With DFT-PBEsol, we obtain for Ba3SrHf4O12 in Amm2 a calculated band gap of 3.76 eV.
With DFT-HSE06, we obtain for hexagonal CrPb$_2$ in P6$_2$22 (remark: not the ground state) a magnetic moment per atom of 1.51 Bohr magnetons per atom.
With DFT-PBEsol, we obtain for monoclinic Cu$_2$ZnSiSeSTe$_2$ in Cm a volume per atom of 22.4 Å³/atom.
Calculations on W3Te4S2 in P1 with r2SCAN+rVV10 yield a directional harmonic mean hole mass ⟨1/m$_h$*⟩⁻¹ of 1.109 mₑ, a highest zone-center phonon frequency of the computed cell of 378.6 cm⁻¹ and a ΔH$_{mix}$ relative to WS$_2$ (R3m) and WTe$_2$ (R3m) of 19.61 meV/atom.
Calculations on orthorhombic InAl$_2$N$_3$ in Imm2 ((001) plane strained biaxially by +1.2%) with PET-MAD-S 1.6 (machine-learned potential) yield a volume per atom of 12.0 Å³/atom.
Calculations on rhombohedral ZnBi$_2$TiO$_6$ in R3 with DFT-PBEsol yield a min. optical phonon freq. at Γ (imag. as negative) of 87.83 cm⁻¹, a direction-averaged optical dielectric constant of 6.876, a directionally averaged long-wavelength refractive index of 2.622 and an optical birefringence (extraordinary minus ordinary) of -0.164.
With DFT-PBEsol, we obtain for trigonal Ba$_2$Au in P$\bar{3}$m1 (shear strain of +4.5% between the [11$\bar{2}$0] and [0001] directions) a min. optical phonon freq. at Γ (imag. as negative) of 60.40 cm⁻¹.
Calculations on orthorhombic CsMgZn$_3$As$_3$ in Pmm2 (keeping the CsCdZn$_3$As$_3$ lattice) with DFT-HSE06 yield a calculated minimum direct band gap of 0.989 eV.
Calculations on orthorhombic HfTi$_2$Sn in Pmmm with DFT-HSE06 yield a min. optical phonon freq. at Γ (imag. as negative) of 107.2 cm⁻¹.
With PET-MAD-S 1.6 (machine-learned potential), we obtain for Y2Se3 in R-3c an incompressibility of 61 GPa.
With DFT-PBEsol, we obtain for BaCaAuP in F-43m a directional harmonic mean hole mass ⟨1/m$_h$*⟩⁻¹ of 0.244 mₑ, a G$_{Hill}$ of 18.22 GPa, an E$_{VRH}$ of 48.76 GPa, an elastic tensor component C$_{11}$ of 100.6 GPa and an elastic tensor component C$_{12}$ of 25.10 GPa.
With WC, we obtain for tetragonal HfTaMo$_2$ in P4/mmm a calculated band gap of 0.00 eV.
With DFT-HSE06, we obtain for trigonal Pt$_2$Cd in P$\bar{3}$m1 (keeping the Pt$_2$Ag lattice) a calculated band gap of 0.00 eV.
With DFT-HSE06, we obtain for tetragonal CaPt$_2$P$_4$ in I4/mmm a formation enthalpy of -0.65 eV per atom.
Calculations on monoclinic In$_3$AlAs$_3$Sb in Pm with mBJ yield a directional harmonic mean hole mass ⟨1/m$_h$*⟩⁻¹ of 0.131 mₑ.
Calculations on trigonal KAgSnF$_6$ in P312 with DFT-PBEsol yield an elastic tensor component C$_{33}$ of 19.68 GPa, an elastic tensor component C$_{44}$ of 10.17 GPa, a ν (Hill average) of 0.339, a longitudinal sound velocity v$_l$ (polycrystalline) of 2.960 km s⁻¹, a transverse wave speed c$_T$ in a polycrystalline solid of 1.460 km s⁻¹ and an elastic Debye temperature θ$_D$ of 185.1 K.
With SOGGA, we obtain for monoclinic Cu$_2$Al$_2$Te$_3$Se in C2 a formation enthalpy of -0.30 eV per atom.
With CHGNet 0.3.0 (machine-learned potential), we obtain for tetragonal Ti$_3$MoCuNi in I4/mmm (+2% biaxial (110) strain at constant perpendicular cell length) (remark: without LO-TO splitting) a highest optical phonon frequency at Γ of 177 cm⁻¹.
Calculations on CsKLi2Te2 in P-3m1 with DFT-r2SCAN yield a formation enthalpy of -1.21 eV per atom.
With mBEEF, we obtain for Ag3VS2Te2 in Cmm2 a calculated minimum direct band gap of 0.859 eV.
Calculations on CrB-type ZrSi with N12-SX yield an electronic DOS in a window of about ±0.2 eV centered on the Fermi energy of 0.197 states/eV per atom and an average v$_F$ of 6.292 10⁵ m/s.
Calculations on trigonal CdZn$_2$O$_3$ in P3m1 with DFT-HSE06 yield a volume per atom of 13.3 Å³/atom.
Calculations on KP3Zn4 in R-3m with PET-OMat-S+D3(BJ) (machine-learned potential) yield a formation enthalpy of -0.29 eV per atom.
With DFT-r2SCAN, we obtain for rhombohedral AuAlF$_6$ in R$\bar{3}$ (remark: doubtful: a missing or small moment may come from starting with too little spin, or none) an electronic DOS in a window of about ±0.2 eV centered on the Fermi energy of 1.274 states/eV per atom.
Calculations on hexagonal MoZr$_3$Nb$_2$N$_6$ in P$\bar{6}$m2 with DFT-PBEsol yield an electrical resistivity at 300 K of 58.3 μΩ-cm.
Calculations on tetragonal TiRuRh$_2$ in P4/mmm with DFT (LDA) yield an electronic DOS in a window of about ±0.2 eV centered on the Fermi energy of 1.032 states/eV per atom and an average v$_F$ of 4.087 10⁵ m/s.
Calculations on rhombohedral CaPtBr$_6$ in R$\bar{3}$ with DFT-PBEsol yield an incompressibility of 27 GPa.
Calculations on Na2SrPbCl6 in R3 with DSH yield a calculated band gap of 6.95 eV.
Calculations on rhombohedral GeSb$_2$Te$_4$ in R3m (shear strain of +0.75% between the [1$\bar{1}$00] and [0001] directions) with r2SCAN+rVV10 (remark: without LO-TO splitting) yield a highest optical phonon frequency at Γ of 186 cm⁻¹. Experimentally, GeSb2Te4 (alloy, R-3m) has a highest zone-centre phonon of 172.5 cm⁻¹ (film, Raman scattering at 633 nm).
With DFT-PBEsol, we obtain for rhombohedral KRuSe$_2$ in R3m a formation enthalpy of -0.51 eV per atom.
With DFT-HSE06, we obtain for antiperovskite Mn$_4$N (under 12 GPa) a volume per atom of 12.3 Å³/atom. When Mn4N (Pm-3m) at ambient pressure is measured, the volume is 11.57 Å³/atom (diffraction).
Calculations on hexagonal Ga$_2$Sb in P6$_3$/mmc (uniaxially strained by -1.2% along [0001]) with DFT-r2SCAN (remark: without LO-TO splitting) yield a highest optical phonon frequency at Γ of 125 cm⁻¹.